* ZrAl7 [Fm-3m]: DFT (PBEsol) lowest optical-branch frequency at the BZ center (negative for an imaginary mode) 87.50 cm-1, EPC constant λ 0.623, conduction-electron mean free path at 300 K 6.520 nm
* Ti₂RhPtSi₂ [P-6m2, No. 187]: MS-PBEl mean atomic volume 14.3 Å3/atom
* IrSb [P6₃/mmc, No. 194]: DFT (r2SCAN) elastic stiffness constant C13 113.2 GPa, elastic stiffness constant C33 356.5 GPa, elastic stiffness constant C44 76.70 GPa, VRH Poisson's ratio 0.330, longitudinal sound velocity v_l (polycrystalline) 4.508 km s⁻¹, polycrystalline transverse sound velocity 2.272 km s⁻¹
* Sr₂HfTe₄ [Pbam, No. 55]: TASK calculated band-gap energy 1.35 eV
* Ga₂AlPAs₂ [P3m1, No. 156], P = 8 GPa: DFT (PBEsol) unit-cell parameter a 3.845 angstrom, c lattice constant 9.406 angstrom, mass density 4.788 g/cc, nearest-neighbor distance averaged over all atoms 2.339 angstrom, minimum first-shell distance around P 2.301 angstrom, longest P–X distance (X = first-shell neighbor) 2.328 angstrom
* CaWO4 [P2/c], +0.8% biaxial strain in the (100) plane: DFT (PBEsol) mean atomic volume 12.8 Å3/atom [observed: unstrained CaWO4 (I41/a): volume = 13.04 Å³/atom (298 K, diffraction)]
* Zn₂Sn [Fm-3m, No. 225]: DFT (r2SCAN) (remark: without LO-TO splitting) highest optical phonon frequency at Γ 142 cm-1
* Cs₂TiF₄Cl₂ [C2/m, No. 12]: DFT (PBEsol) static dielectric constant 6.1
* MgSc2O [R3m]: MACE-MPA-0 (machine-learned potential) bulk modulus B_0 81 GPa
* barium titanate [R-3, No. 148]: DFT (r2SCAN) mass density 5.383 g/cc, nearest-neighbor distance averaged over all atoms 2.048 angstrom, unit-cell parameter a 5.434 angstrom, c lattice constant 16.87 angstrom, average nearest-neighbor distance at the 6-coordinate Ti site 1.988 angstrom [observed: BaTiO3 (P4mm): density = 6.01 g/cm³ (ceramic, sintered, made by direct writing, near full density)]
* Li₂SOH₂ [Pmn2₁, No. 31]: B3LYP calculated band-gap energy 4.95 eV
* chalcopyrite cadmium germanium phosphide [I-42d, No. 122], -0.5% axial strain in the [001] direction: PET-OMat-S (machine-learned potential) strain energy per atom 0.092 meV per atom, axial stress under uniaxial loading (tensile positive) -0.265 GPa
* Sr₂CuGa [R3m, No. 160]: DFT (LDA) calculated band-gap energy 0.00 eV
* TaHfSi [Fmmm, No. 69]: vdW-DF3-opt1 density of electronic states g(E) within roughly 0.2 eV on either side of the Fermi level 0.548 states/eV per atom
* Pt4Au [R-3m]: DFT (LDA) density of electronic states g(E) within roughly 0.2 eV on either side of the Fermi level 1.426 states/eV per atom
* ScIn₂S₄ [Imma, No. 74]: DFT (r2SCAN) mean atomic volume 23.3 Å3/atom
* Ca2IrH5 [I4mm]: DFT (LDA) mean atomic volume 11.1 Å3/atom
* Ag₂CdSnSSe₃ [Cm, No. 8]: PET-OMAD-S (machine-learned potential) mean atomic volume 26.3 Å3/atom
* TiAg₅ [P4/mmm, No. 123]: DFT (PBEsol) lowest optical-branch frequency at the BZ center (negative for an imaginary mode) 61.81 cm-1
* SrCuSi [P-6m2, No. 187], cell parameters taken from SrGaSi: DFT (r2SCAN) phonon-limited basal-plane resistivity at 300 K 14.81 μΩ cm, phonon-limited resistivity along the c axis at 300 K 119.7 μΩ cm, EPC constant λ 0.387, conduction-electron mean free path at 300 K 7.276 nm
* TaAuAl [P-62m, No. 189]: MS1 density of electronic states g(E) within roughly 0.2 eV on either side of the Fermi level 0.622 states/eV per atom
* LuScSe₂ [P4/mmm, No. 123]: DFT (PBEsol) elastic stiffness constant C13 20.63 GPa, elastic stiffness constant C33 234.9 GPa, elastic stiffness constant C44 15.85 GPa, direction-averaged ω_p 6.335 eV, free-carrier plasma energy in the ab plane 6.339 eV, intraband plasma frequency ω_p (E ∥ c) 6.325 eV
* CoPtSi4 [P4/mmm]: SevenNet-0 (machine-learned potential) (remark: without LO-TO splitting) highest optical phonon frequency at Γ 381 cm-1
* Ba₂CuSi [R3m, No. 160]: DFT (r2SCAN) ΔE_f -0.32 eV/atom
* cupric oxide [F-43m, No. 216]: HISS calculated band-gap energy 0.00 eV
* Na₂ZnO₂ [Ibam, No. 72]: hybrid DFT (HSE06) calculated minimum direct band gap 3.103 eV
* CsAu₂Cl₂I [P2₁/m, No. 11]: hybrid DFT (HSE06) (remark: without LO-TO splitting) highest optical phonon frequency at Γ 218 cm-1
* Cs4RbCuO2Te [P4/mmm], +1.12% shear strain between [110] and [001]: DFT (PBEsol) (remark: without LO-TO splitting) highest optical phonon frequency at Γ 608 cm-1
* Au₂ZnSiTe₄ [I-4, No. 82]: PET-OMat-S (machine-learned potential) mean atomic volume 30.1 Å3/atom
* cadmium selenide [R3m, No. 160], -3% axial strain along [1-100] at fixed cross-section: Stillinger-Weber (force field) strain energy per atom 7.849 meV per atom, axial stress under uniaxial loading (tensile positive) -3.070 GPa
* Mn₃MoS₈ [R-3m, No. 166]: r²SCAN+rVV10 (remark: doubtful: the cell and its end members may not have kept one structure) alloy formation enthalpy from the R-3m parent compounds MnS₂ and MoS₂ 47.56 meV per atom
* SrCaZr₂O₆ [Pmc2₁, No. 26]: SOGGA11 (remark: doubtful: it includes the strain energy of another functional's geometry) ΔE_f -2.86 eV/atom